Computed values

La2NiZnS6 (space group R-3) (+1% biaxial strain in the (0001) plane) was studied in SevenNet-0 (machine-learned potential), where its energy relative to the unstrained cell equals 1.305 meV/atom and its mean in-plane stress, positive in tension equals 1.056 GPa.
hexagonal Ti3Al (space group P63/mmc) (uniaxially strained by +0.5% along [0001]) was studied in PBEsol, where its energy relative to the unstrained cell equals 0.132 meV/atom and its uniaxial stress, positive in tension equals 0.925 GPa.
cubic Nb6Fe16Si7 (space group Fm-3m) was studied in PBE, where its volume equals 12.2 Å³/atom.
trigonal Ga2CS (space group P3m1) (+1% equibiaxial strain in (0001)) was studied in PBE+D3, where its calculated band gap equals 0.95 eV.
rhombohedral Mg2GeSiO6 (space group R3) was studied in PBE, where its elastic Debye temperature equals 766.5 K.
In3ScO6 (space group R3) (-2.25% biaxial strain in the (0001) plane) was studied in MACE-MPA-0+D3(BJ) (machine-learned potential), where its energy relative to the unstrained cell equals 12.37 meV/atom and its mean in-plane stress, positive in tension equals -6.971 GPa.
zinc-blende InP (space group F-43m) (-0.5% biaxial strain in the (001) plane) was studied in GFN1-xTB (tight binding), where its energy relative to the unstrained cell equals 0.315 meV/atom and its mean in-plane stress, positive in tension equals -0.393 GPa.
orthorhombic Sr4MnOsO8 (space group Cmmm) was studied in PBE+U, where its volume equals 14.3 Å³/atom.
tetragonal Pb3ZrHf2O9 (space group P4/mmm) was studied in LDA, where its energy of formation equals -2.85 eV/atom.
Within r2SCAN, karrooite (MgTi2O5) (space group Cmcm) (-2% equibiaxial strain in (100)) is found to have a longest distance from O to its first shell of neighbours of 2.146 Å and a strain normal to the (100) plane of 1.633 %.
Within r2SCAN, cubic S (space group Pm-3m) is found to have a volume of 16.9 Å³/atom. Experiment gives S (Fddd) a volume of 25.76 Å³/atom (298 K, diffraction).
Within revTPSS, PtFe (space group R-3m) is found to have a net moment of 1.58 μB/atom. In experiments on PtFe (P4/mmm), the saturation moment per atom is 1.7 μB (magnetization).
rhombohedral Li5NCl2 (space group R-3m) (uniaxially strained by -1.5% along [1-100]) was studied in r2SCAN+D3(BJ)-ATM, where its volume equals 13.1 Å³/atom.
orthorhombic TaNbO5 (space group Amm2) was studied in SevenNet-l3i5 (machine-learned potential), where its volume equals 14.3 Å³/atom.
B2 RuAl (space group Pm-3m) (+1.5% biaxial strain in the (111) plane) was studied in PBEsol, where its volume equals 13.5 Å³/atom. Measurements on unstrained RuAl (Pm-3m) find a volume of 13.39 Å³/atom (diffraction).
rhombohedral HfNbO4 (space group R-3m) (uniaxially strained by +1.2% along [0001]) was studied in r2SCAN, where its mean transverse strain equals -0.460 %.
Within vdW-DF, Ta2NbCN2 (space group Cm) is found to have a density of states within about 0.4 eV of the Fermi level of 0.245 states/eV per atom.
ZrSi (space group F-43m) was studied in PBE (remark: doubtful: it includes the strain energy of another functional's geometry), where its energy relative to the Pnma structure equals 1355 meV/atom.
α-quartz SiO2 (space group P3221) was studied in PBEsol, where its lattice constant a equals 4.958 Å, its lattice constant c equals 5.453 Å, its density equals 2.578 g/cm³, its mean distance to the nearest neighbour equals 1.621 Å and its shortest distance from Si to another atom equals 1.621 Å. In experiments on SiO2 (P3221), a = 4.91, c = 5.4 Å (low quartz (trigonal), low-temperature form, called beta in source) and the density is 2.6 g/cm³ (quartz, 293 K).
Within PBE0@PBE, a 2D sheet of InGa5Te6 (isotropic in-plane strain of -2.4%) is found to have a calculated smallest direct gap of 2.664 eV.
MgSiO3 (space group R3c) (+3% uniaxial strain along [0001]) was studied in LDA, where its calculated smallest direct gap equals 4.675 eV. In the lab, unstrained MgSiO3 (enstatite, Pbca) shows a band gap of 8.8 eV (300 K, normal-incidence specular reflectance).
monoclinic CdV3PbO9 (space group Cc) was studied in PBE+U, where its lattice constant a equals 7.514 Å, its lattice constant b equals 17.12 Å, its lattice constant c equals 7.061 Å and its β of the conventional cell equals 121.7 °.
MoCu (space group R-3m) was studied in PBE, where its volume equals 14.2 Å³/atom.
B2 CoAl (at 5 gigapascals) was studied in PBE, where its density of states within about 0.2 eV of the Fermi level equals 0.423 states/eV per atom and its mean Fermi velocity equals 3.184 10⁵ m/s.
cubic CsPbI3 (space group Pm-3m) (at 2 gigapascals) was studied in PBE, where its lattice constant a equals 6.164 Å, its density equals 5.110 g/cm³ and its mean distance to the nearest neighbour equals 3.338 Å. When CsPbI3 (cubic perovskite, Pm-3m) at ambient pressure is measured, a = 6.289 Å.
tetragonal Eu2CdZn (space group P4/mmm) was studied in LDA (VWN), where its largest spin moment on one atom equals 6.746 μB.
triclinic AgSiF6 (space group P-1) was studied in PBEsol, where its energy of formation equals -2.35 eV/atom.
zincblende SnSi (-3% equibiaxial strain in (111)) was studied in PBEsol (remark: without LO-TO splitting), where its top optical phonon equals 362 cm-1.
Within PBE, h-TiAl2 (uniaxially strained by +2% along [010]) is found to have a lattice constant a of 3.916 Å, a lattice constant b of 12.39 Å, a lattice constant c of 3.988 Å, a density of 3.495 g/cm³, a mean distance to the nearest neighbour of 2.747 Å and a shortest distance from Al to its first shell of neighbours of 2.731 Å. In the lab, TiAl2 (Cmmm) shows a = 3.959, b = 12.094, c = 4.032 Å (diffraction, on the paper's own axes). In the lab, unstrained TiAl2 (I41/amd) shows a density of 3.512 g/cm³ (X-ray density).
Within PBE, orthorhombic NiCu3 (space group Pmmm) is found to have a mean Fermi velocity of 4.935 10⁵ m/s.
Within rev-vdW-DF2, orthorhombic RuAsP (space group Pmn21) is found to have an elastic Debye temperature of 536.6 K.
tetragonal PtIn2 (space group I4/mcm) was studied in LDA, where its density of states within about 0.2 eV of the Fermi level equals 0.376 states/eV per atom.